First-principles data

crystal & space group & system & functional & remark & result & measured \\
\hline
Sn2MnTe4 & C2/m & spin-parallel state & DFT-PBEsol & - & lattice constant a 15.03 Å; lattice constant b 4.068 Å; lattice constant c 7.346 Å; density 6.593 g/cm³; mean distance to the nearest neighbour 2.814 Å & - \\
Au4Ag3 & Immm & - & DFT-r2SCAN & - & lattice constant a 2.879 Å; lattice constant b 4.156 Å; lattice constant c 20.36 Å; density 15.15 g/cm³; mean distance to the nearest neighbour 2.879 Å & - \\
C30H36Br2N2S4 & P-1 & - & HSE06+D3 & doubtful: two programs disagree under rVV10 & lattice constant a 4.565 Å & - \\
Ru2Nb2C3 & C2/m & biaxial ε∥ = +1%, (010) plane & DFT-r2SCAN & - & lattice constant a 10.42 Å; lattice constant b 3.202 Å; lattice constant c 5.268 Å; density 8.334 g/cm³; mean distance to the nearest neighbour 2.094 Å; shortest distance from C to its first shell of neighbours 2.041 Å & - \\
CoPd2 & Immm & biaxial ε∥ = +0.75%, (001) plane & DFT-PBEsol & - & lattice constant a 2.700 Å; lattice constant b 3.730 Å; lattice constant c 8.028 Å; density 11.17 g/cm³; mean distance to the nearest neighbour 2.621 Å; shortest distance from Co to its first shell of neighbours 2.646 Å & - \\
Rb2O8IBr & I-4m2 & at 10 GPa & DFT-HSE06 & - & lattice constant a 5.299 Å; lattice constant c 13.21 Å; density 4.528 g/cm³; mean distance to the nearest neighbour 1.837 Å; shortest distance from Rb to its first shell of neighbours 2.622 Å; longest distance from Rb to its first shell of neighbours 3.076 Å & - \\
C52H46O4 & P-1 & at 4 GPa & rVV10 & - & lattice constant a 8.135 Å; lattice constant b 8.784 Å; lattice constant c 11.25 Å; density 1.540 g/cm³; mean distance to the nearest neighbour 1.133 Å; shortest distance from H to its first shell of neighbours 0.999 Å & C52H46O4 (P-1): a = 8.924, b = 9.155, c = 11.963 Å (single crystal, 100 K, single-crystal X-ray diffraction, on the paper's own axes) \\
Sn2PSe2 & R-3m & +0.8% uniaxial strain along [11-20] & r²SCAN+D3(BJ) & - & lattice constant a 3.870 Å; lattice constant c 28.03 Å; density 5.814 g/cm³; mean distance to the nearest neighbour 2.718 Å; shortest distance from Sn to its first shell of neighbours 2.709 Å; longest distance from Sn to its first shell of neighbours 2.765 Å & - \\
RuCo3GeSi3 & R3 & - & DFT-PBEsol & - & lattice constant a 6.353 Å; lattice constant c 7.932 Å; density 7.810 g/cm³; mean distance to the nearest neighbour 2.330 Å & - \\
Al6Si5 & R-3c & +2% uniaxial strain along [0001] & DFT-HSE06 & - & lattice constant a 11.22 Å; lattice constant c 11.69 Å; density 2.364 g/cm³; mean distance to the nearest neighbour 2.466 Å; shortest distance from Si to its first shell of neighbours 2.384 Å; longest distance from Si to its first shell of neighbours 2.609 Å & - \\
Ti3NbC2N2 & R-3m & at 3 GPa & DFT-r2SCAN & - & lattice constant a 3.050 Å; lattice constant c 29.90 Å; density 5.968 g/cm³; mean distance to the nearest neighbour 2.138 Å; shortest distance from Ti to its first shell of neighbours 2.128 Å; longest distance from Ti to its first shell of neighbours 2.167 Å & - \\
CaGa4O7 & C2/c & uniaxial strain ∥ [100]: +0.8% & DFT-r2SCAN & - & lattice constant a 13.26 Å; lattice constant b 9.124 Å; lattice constant c 5.630 Å; density 4.353 g/cm³; mean distance to the nearest neighbour 1.873 Å; shortest distance from Ca to its first shell of neighbours 2.324 Å & - \\
Cd2Sn3O8 & C2/m & - & DFT-r2SCAN & - & lattice constant a 10.94 Å; lattice constant b 6.327 Å; lattice constant c 5.388 Å; density 6.619 g/cm³; mean distance to the nearest neighbour 2.087 Å; β of the conventional cell 107.5 ° & - \\
Ba2Li6In & P-3m1 & uniaxial strain ∥ [0001]: -3% & DFT-r2SCAN & - & lattice constant a 6.544 Å; lattice constant c 7.095 Å; density 2.721 g/cm³; longest distance from Li to its first shell of neighbours 3.850 Å & - \\
wurtzite-kesterite copper zinc silicon sulfide & - & - & DFT-HSE06 & - & lattice constant a 6.147 Å; lattice constant b 6.413 Å; lattice constant c 9.655 Å; density 3.943 g/cm³; mean distance to the nearest neighbour 2.206 Å; β of the conventional cell 129.5 ° & a = 6.134 Å (synchrotron powder X-ray diffraction, on the paper's own axes); Cu2ZnSiS4 (orthorhombic wurtz-stannite, Pmn21): density 3.97 g/cm³ (calculated from X-ray cell) \\
Sc4PdAg3 & P4/mmm & - & DFT-r2SCAN & - & lattice constant a 3.366 Å; lattice constant c 13.69 Å; density 6.531 g/cm³; mean distance to the nearest neighbour 2.916 Å & - \\
Co4Pt5Cu & P4/mmm & biaxial ε∥ = +2%, (001) plane & DFT-PBEsol & - & lattice constant a 2.727 Å; lattice constant c 17.75 Å; density 16.04 g/cm³; mean distance to the nearest neighbour 2.608 Å; shortest distance from Pt to its first shell of neighbours 2.585 Å; longest distance from Pt to its first shell of neighbours 2.727 Å & - \\
CdZnSe2 & P3m1 & - & DFT-PBEsol & - & lattice constant a 4.128 Å; lattice constant c 6.838 Å; density 5.523 g/cm³; mean distance to the nearest neighbour 2.493 Å; shortest distance from Zn to its first shell of neighbours 2.440 Å; longest distance from Zn to its first shell of neighbours 2.495 Å & - \\
Gd2MoO6 & I-42m & - & DFT-PBEsol & - & lattice constant a 4.101 Å; lattice constant c 15.53 Å; density 6.439 g/cm³; mean distance to the nearest neighbour 2.004 Å; shortest distance from Mo to its first shell of neighbours 1.768 Å; longest distance from Mo to its first shell of neighbours 1.768 Å & - \\
Zr4Ti2NbBi & Amm2 & - & DFT-r2SCAN & - & lattice constant a 4.794 Å; lattice constant b 6.913 Å; lattice constant c 10.24 Å; density 7.459 g/cm³; mean distance to the nearest neighbour 2.917 Å & - \\
Y2Cr2C3 & C2/m & biaxial ε∥ = +2%, (001) plane & DFT-r2SCAN & - & lattice constant a 10.59 Å; lattice constant b 3.447 Å; lattice constant c 5.453 Å; density 5.506 g/cm³; mean distance to the nearest neighbour 2.083 Å; shortest distance from C to its first shell of neighbours 1.908 Å & - \\
PtI2Br & C2/c & biaxial ε∥ = -2%, (001) plane & DFT-HSE06 & - & lattice constant a 7.140 Å; lattice constant b 11.91 Å; lattice constant c 13.33 Å; density 6.343 g/cm³; mean distance to the nearest neighbour 2.539 Å; shortest distance from I to its first shell of neighbours 2.611 Å & - \\
Sn4S3Se & Amm2 & at 3 GPa & r²SCAN+rVV10 & - & lattice constant a 8.083 Å; lattice constant b 4.055 Å; lattice constant c 11.25 Å; density 5.853 g/cm³; mean distance to the nearest neighbour 2.601 Å; shortest distance from Se to its first shell of neighbours 2.691 Å & - \\
UCo2Ge2 & I4/mmm & +2.4% biaxial strain in the (001) plane & DFT-PBEsol & - & lattice constant a 4.061 Å; mean distance to the nearest neighbour 2.474 Å; shortest distance from Ge to its first shell of neighbours 2.318 Å & unstrained UCo2Ge2 (LT, ThCr2Si2 type, I4/mmm): a = 4.01, c = 9.878 Å \\
Ge3Si & P2_1/m & - & DFT-r2SCAN & - & lattice constant a 6.524 Å; lattice constant b 3.952 Å; lattice constant c 6.835 Å; density 4.636 g/cm³; mean distance to the nearest neighbour 2.411 Å; β of the conventional cell 90.01 ° & - \\
zinc oxide & R3m & - & DFT-r2SCAN & - & lattice constant a 3.236 Å; lattice constant c 23.58 Å; density 5.687 g/cm³; mean distance to the nearest neighbour 1.976 Å & ZnO (zincite, P63mc): density 5.675 g/cm³ (at STP) \\
WPd7 & I4/mmm & at 4.5 GPa & DFT-r2SCAN & - & lattice constant a 3.906 Å; lattice constant c 15.38 Å; density 13.15 g/cm³; mean distance to the nearest neighbour 2.708 Å; shortest distance from Pd to its first shell of neighbours 2.689 Å; longest distance from Pd to its first shell of neighbours 2.815 Å & - \\
Bi3SbSeTe5 & R3m & at 2 GPa & HSE06+D3 & - & lattice constant a 4.256 Å; lattice constant c 59.49 Å; density 7.824 g/cm³; mean distance to the nearest neighbour 2.999 Å; shortest distance from Sb to its first shell of neighbours 2.970 Å; longest distance from Sb to its first shell of neighbours 3.106 Å & - \\
2H-tungsten ditelluride & - & uniaxial strain ∥ [11-20]: +1.5% & r²SCAN+rVV10 & - & lattice constant a 3.551 Å; lattice constant c 14.20 Å; density 9.320 g/cm³; mean distance to the nearest neighbour 2.723 Å; shortest distance from Te to its first shell of neighbours 2.723 Å; longest distance from Te to its first shell of neighbours 2.734 Å & unstrained WTe2 (orthorhombic, Pmn21): density 9.49 g/cm³ \\
Bi3SbS2Te4 & R3m & - & HSE06+D3 & - & lattice constant a 4.208 Å; lattice constant c 60.58 Å; density 7.097 g/cm³; mean distance to the nearest neighbour 2.955 Å; shortest distance from Te to its first shell of neighbours 3.002 Å; longest distance from Te to its first shell of neighbours 3.239 Å & - \\
Sr3In2O4Te2 & R-3m & at 6 GPa & rVV10 & - & lattice constant a 3.602 Å; lattice constant c 56.08 Å; density 6.417 g/cm³; mean distance to the nearest neighbour 2.636 Å; shortest distance from Sr to its first shell of neighbours 2.511 Å; longest distance from Sr to its first shell of neighbours 2.548 Å & - \\
PuCo3 & R-3m & - & DFT-PBEsol & doubtful & lattice constant a 4.809 Å; lattice constant c 23.95 Å; density 13.11 g/cm³; mean distance to the nearest neighbour 2.499 Å; shortest distance from Pu to its first shell of neighbours 2.776 Å; longest distance from Pu to its first shell of neighbours 3.366 Å & a = 5.003, c = 24.42 Å (PuNi3 type) \\